Computed values

When Heusler GaNi$_{2}$Zr is calculated with DFT (r2SCAN), the density ρ is 8.296 g/cm3, the average nearest-neighbour interatomic distance is 2.625 angstrom, the cell parameter a is 6.063 angstrom and the mean Ni-site bond distance (CN = 8) is 2.625 angstrom. In the lab, it shows a = 6.103 Å (diffraction). We ran DFT (r2SCAN) on CN$_{2}$TaV$_{2}$ (Cm, #8) and found that its density ρ is 9.348 g/cm3, its average nearest-neighbour interatomic distance is 2.071 angstrom, its cell parameter a is 7.362 angstrom, its b-axis length is 2.857 angstrom, its unit-cell parameter c is 5.605 angstrom and its ∠(a, c) of the conventional cell is 103.3 deg. When Cl$_{2}$IIn (C2/m, #12) is calculated with r²SCAN+D3(BJ), the density ρ is 3.589 g/cm3, the average nearest-neighbour interatomic distance is 2.453 angstrom, the cell parameter a is 12.77 angstrom, the b-axis length is 7.006 angstrom, the unit-cell parameter c is 7.811 angstrom and the ∠(a, c) of the conventional cell is 124.1 deg. We ran DFT (r2SCAN) on BaO$_{6}$PbS (P312, #149) and found that its density ρ is 5.945 g/cm3, its average nearest-neighbour interatomic distance is 1.854 angstrom, its cell parameter a is 5.218 angstrom, its unit-cell parameter c is 5.599 angstrom and its mean Ba-site bond distance (CN = 6) is 2.684 angstrom. We ran DFT (PBEsol) on AlBa$_{2}$Ge$_{4}$Ni$_{3}$ (C222, #21) and found that its density ρ is 6.468 g/cm3, its average nearest-neighbour interatomic distance is 2.552 angstrom, its cell parameter a is 5.953 angstrom, its b-axis length is 11.27 angstrom, its unit-cell parameter c is 5.879 angstrom and its average nearest-neighbor distance around Al (CN = 4) is 2.512 angstrom. We ran DFT (PBEsol) on Li2SrGeS4 (I-42m) and found that its density ρ is 3.078 g/cm3, its average nearest-neighbour interatomic distance is 2.382 angstrom, its cell parameter a is 6.523 angstrom, its unit-cell parameter c is 7.668 angstrom and its mean Sr-site bond distance (CN = 8) is 3.106 angstrom. In experiments on it, the density is 3.027 g/cm³ (tetragonal, calculated from X-ray cell) and a = 6.542, c = 7.751 Å (tetragonal). We ran hybrid DFT (HSE06) on Hg$_{2}$MgSTe$_{3}$Zn (Cm, #8) and found that its density ρ is 6.154 g/cm3, its average nearest-neighbour interatomic distance is 2.560 angstrom, its cell parameter a is 8.883 angstrom, its b-axis length is 8.876 angstrom, its unit-cell parameter c is 7.601 angstrom and its ∠(a, c) of the conventional cell is 125.3 deg. When LaPt2GaGe (I4mm) is calculated with DFT (r2SCAN), the density ρ is 11.36 g/cm3, the average nearest-neighbour interatomic distance is 2.688 angstrom, the cell parameter a is 4.385 angstrom, the unit-cell parameter c is 10.21 angstrom and the mean Pt-site bond distance (CN = 4) is 2.525 angstrom. When Al2B2AsP3 (Pm) is calculated with hybrid DFT (HSE06), the density ρ is 3.115 g/cm3, the average nearest-neighbour interatomic distance is 2.081 angstrom, the cell parameter a is 5.806 angstrom, the b-axis length is 3.514 angstrom, the unit-cell parameter c is 6.359 angstrom and the ∠(a, c) of the conventional cell is 90.16 deg. We ran DFT (r2SCAN) on HfLi$_{2}$MgSe$_{4}$ (P2/m, #10) and found that its density ρ is 5.393 g/cm3, its average nearest-neighbour interatomic distance is 2.696 angstrom, its cell parameter a is 6.669 angstrom, its b-axis length is 3.848 angstrom, its unit-cell parameter c is 6.751 angstrom and its ∠(a, c) of the conventional cell is 108.8 deg. When CuW$_{4}$ (I4/mmm, #139) is calculated with DFT (r2SCAN), the density ρ is 17.53 g/cm3, the average nearest-neighbour interatomic distance is 2.677 angstrom, the cell parameter a is 3.215 angstrom, the unit-cell parameter c is 14.65 angstrom and the mean Cu-site bond distance (CN = 14) is 2.848 angstrom. When Al$_{3}$As$_{3}$Ga$_{4}$Sb$_{4}$ (R3m, #160) is calculated with DFT (r2SCAN), the density ρ is 4.833 g/cm3, the average nearest-neighbour interatomic distance is 2.541 angstrom, the cell parameter a is 4.207 angstrom, the unit-cell parameter c is 72.08 angstrom and the mean Sb-site bond distance (CN = 4) is 2.619 angstrom. When Lu$_{2}$MgZn (Fm-3m, #225) is calculated with DFT (PBEsol), the density ρ is 8.223 g/cm3, the average nearest-neighbour interatomic distance is 3.066 angstrom, the cell parameter a is 7.082 angstrom and the mean Lu-site bond distance (CN = 8) is 3.066 angstrom. We ran DFT (r2SCAN) on Al$_{3}$AsInPSb$_{2}$ (Amm2, #38) and found that its density ρ is 4.244 g/cm3, its average nearest-neighbour interatomic distance is 2.515 angstrom, its cell parameter a is 4.237 angstrom, its b-axis length is 8.411 angstrom, its unit-cell parameter c is 11.97 angstrom and its mean In-site bond distance (CN = 4) is 2.670 angstrom. We ran hybrid DFT (HSE06) on Cd$_{3}$Hg$_{2}$S$_{4}$Se (R3m, #160) and found that its density ρ is 5.959 g/cm3, its average nearest-neighbour interatomic distance is 2.565 angstrom, its cell parameter a is 4.208 angstrom, its unit-cell parameter c is 51.55 angstrom and its mean Hg-site bond distance (CN = 4) is 2.570 angstrom. We ran DFT (PBEsol) on BaHgSn (P-6m2, #187) and found that its density ρ is 7.615 g/cm3, its average nearest-neighbour interatomic distance is 3.099 angstrom, its cell parameter a is 4.829 angstrom, its unit-cell parameter c is 4.930 angstrom and its mean Hg-site bond distance (CN = 3) is 2.788 angstrom. We ran DFT (r2SCAN) on K5H4Br (Immm) and found that its density ρ is 1.765 g/cm3, its average nearest-neighbour interatomic distance is 2.847 angstrom, its cell parameter a is 4.127 angstrom, its b-axis length is 6.111 angstrom, its unit-cell parameter c is 20.85 angstrom and its mean Br-site bond distance (CN = 6) is 3.152 angstrom. When LaLi$_{2}$O$_{4}$Rh (P2/m, #10) is calculated with DFT (PBEsol), the density ρ is 5.819 g/cm3, the average nearest-neighbour interatomic distance is 2.060 angstrom, the cell parameter a is 5.234 angstrom, the b-axis length is 3.352 angstrom, the unit-cell parameter c is 5.387 angstrom and the ∠(a, c) of the conventional cell is 105.1 deg. When potassium hexafluoroantimonate (Fm-3m, #225) is calculated with hybrid DFT (HSE06), the density ρ is 2.422 g/cm3, the average nearest-neighbour interatomic distance is 1.990 angstrom and the cell parameter a is 9.101 angstrom. Experimentally, KSbF6 (cubic, Ia-3) has a density of 3.457 g/cm³. We ran DFT (PBEsol) on In$_{3}$La$_{2}$Zn (Cm, #8) and found that its density ρ is 7.367 g/cm3, its average nearest-neighbour interatomic distance is 2.948 angstrom, its cell parameter a is 11.31 angstrom, its b-axis length is 4.858 angstrom, its unit-cell parameter c is 7.676 angstrom and its ∠(a, c) of the conventional cell is 132.7 deg. When Ta2GaC MAX phase (P63/mmc) is calculated with DFT (r2SCAN), the density ρ is 13.01 g/cm3, the average nearest-neighbour interatomic distance is 2.333 angstrom, the cell parameter a is 3.107 angstrom, the unit-cell parameter c is 13.55 angstrom and the shortest interatomic distance involving Ga is 2.804 angstrom. As measured, it has a density of 13.05 g/cm³ (theoretical density from lattice parameters) and a = 3.1, c = 13.57 Å (MAX phase). We ran DFT (r2SCAN) on AlAsGa$_{2}$InSb$_{3}$ (Amm2, #38) and found that its density ρ is 5.179 g/cm3, its average nearest-neighbour interatomic distance is 2.591 angstrom, its cell parameter a is 4.347 angstrom, its b-axis length is 8.659 angstrom, its unit-cell parameter c is 12.29 angstrom and its average nearest-neighbor distance around Sb (CN = 4) is 2.685 angstrom. When Ag$_{3}$NbSe$_{3}$Te (R3m, #160) is calculated with DFT (r2SCAN), the density ρ is 5.314 g/cm3, the average nearest-neighbour interatomic distance is 2.556 angstrom, the cell parameter a is 9.002 angstrom, the unit-cell parameter c is 10.43 angstrom and the mean Ag-site bond distance (CN = 6) is 2.815 angstrom. When TlGeSbCl6 (P312) is calculated with DFT (r2SCAN), the density ρ is 3.521 g/cm3, the average nearest-neighbour interatomic distance is 2.732 angstrom, the cell parameter a is 6.900 angstrom, the unit-cell parameter c is 6.994 angstrom and the mean Cl-site bond distance (CN = 2) is 2.677 angstrom. When Ba$_{3}$NbO$_{9}$SrTa (P3m1, #156) is calculated with DFT (r2SCAN), the density ρ is 6.510 g/cm3, the average nearest-neighbour interatomic distance is 2.173 angstrom, the cell parameter a is 5.961 angstrom, the unit-cell parameter c is 7.605 angstrom, the average nearest-neighbor distance around Ta (CN = 6) is 2.012 angstrom and the average nearest-neighbor distance around Nb (CN = 6) is 2.021 angstrom. We ran hybrid DFT (HSE06) on In2Al4As3PSb2 (C2) and found that its density ρ is 4.428 g/cm3, its average nearest-neighbour interatomic distance is 2.514 angstrom, its cell parameter a is 5.934 angstrom, its b-axis length is 17.82 angstrom, its unit-cell parameter c is 5.934 angstrom and its ∠(a, c) of the conventional cell is 90.34 deg. We ran DFT (r2SCAN) on H$_{2}$K$_{2}$SSe (Pm, #6) and found that its density ρ is 2.159 g/cm3, its average nearest-neighbour interatomic distance is 1.928 angstrom, its cell parameter a is 4.420 angstrom, its b-axis length is 5.048 angstrom, its unit-cell parameter c is 6.715 angstrom and its ∠(a, c) of the conventional cell is 101.0 deg. When LuSc3N4 (P4/mmm) is calculated with DFT (PBEsol), the density ρ is 6.504 g/cm3, the average nearest-neighbour interatomic distance is 2.225 angstrom, the cell parameter a is 3.212 angstrom, the unit-cell parameter c is 9.056 angstrom and the mean Lu-site bond distance (CN = 6) is 2.287 angstrom. When AlCu$_{2}$Ni$_{2}$ (I4/mmm, #139) is calculated with DFT (PBEsol), the density ρ is 8.018 g/cm3, the average nearest-neighbour interatomic distance is 2.432 angstrom, the cell parameter a is 2.800 angstrom, the unit-cell parameter c is 14.34 angstrom and the mean Ni-site bond distance (CN = 8) is 2.448 angstrom. We ran DFT (r2SCAN) on HgMg$_{4}$O$_{5}$ (I4/m, #87) and found that its density ρ is 5.978 g/cm3, its average nearest-neighbour interatomic distance is 2.062 angstrom, its cell parameter a is 6.980 angstrom, its unit-cell parameter c is 4.308 angstrom and its mean Mg-site bond distance (CN = 6) is 2.162 angstrom. We ran DFT (PBEsol) on Ag$_{2}$ScTi (Pmma, #51) and found that its density ρ is 7.125 g/cm3, its average nearest-neighbour interatomic distance is 2.807 angstrom, its cell parameter a is 6.807 angstrom, its b-axis length is 3.147 angstrom, its unit-cell parameter c is 6.713 angstrom and its mean Ag-site bond distance (CN = 12) is 2.951 angstrom. We ran DFT (r2SCAN) on PdCdAu2 (F222) and found that its density ρ is 14.78 g/cm3, its average nearest-neighbour interatomic distance is 2.890 angstrom, its average nearest-neighbor distance around Au (CN = 12) is 2.898 angstrom and its average nearest-neighbor distance around Cd (CN = 12) is 2.898 angstrom.